Computed values

r²SCAN predicts that Al1 Er1 Fe2 (space group Pmma) has a mean ε2 of the transitions between bands from 800 to 2500 nm of 38.4, a mean absorption of a small sphere in water from 700 to 1350 nm of 5.3 μm² per μm³ and a mean absorption of a small sphere in water from 400 to 700 nm of 15.1 μm² per μm³.

HSE06 gives Na₂H₄TeO₆ (sodium tellurate dihydrate) (space group C2/c) a calculated least direct gap of 4.93 eV and a calculated band gap with spin-orbit coupling of 4.93 eV.

Boltzmann equation in r²SCAN predicts that delta′-strontium metasilicate (space group P2₁/c) has a share of the lattice thermal conductivity that is tunnelling between modes at 300 K by the Boltzmann equation in r2SCAN of 18.00 %, a ratio of the best direction's lattice thermal conductivity to the worst's at 300 K by the Boltzmann equation in r2SCAN of 1.28, a lattice thermal conductivity in its worst direction at 300 K by the Boltzmann equation in r2SCAN of 1.88 W/(m K), a mean width of the phonons, as a share of their frequency, at 300 K by the Boltzmann equation in r2SCAN of 2.40 % and a mean lattice thermal conductivity in r2SCAN at 300 K of 2.17 W/(m K).

r²SCANh gives HgWO₄ (mercury(II) tungstate) (space group C2/c) (remark: without LO-TO splitting) a highest zone-center phonon of 960 cm⁻¹. When it is measured, the highest zone-centre phonon is 924 cm⁻¹ (powder, Raman scattering at ambient pressure).

r²SCAN+rVV10 predicts that Hg3 I3 Sb1 (space group Pm) has a formation energy of -0.23 eV per atom.

Meep, on r²SCAN predicts that In1 Pt1 Sc1 (space group P6̄2m) (gap: HSE06) has a mask's difference in best focus between two pitches of 10.4 nm and a contrast of the mask's dense lines of 93.2 %.

r²SCAN predicts that Sb1 Sc3 Te2 (space group R3̄m) has a volume of 25.6 Å³ per atom.

r²SCAN gives stannite Cu₂HgSnS₄ a density of 5.59 g/cm³, an energy above competing phases of 6 meV/atom, a cohesive energy of 3.30 eV/atom and a states at Fermi level of 0.00 per eV per atom. Experiment gives Cu2HgSnS4 (I-42m) a density of 5.66 g/cm³ (tetragonal, from X-ray cell).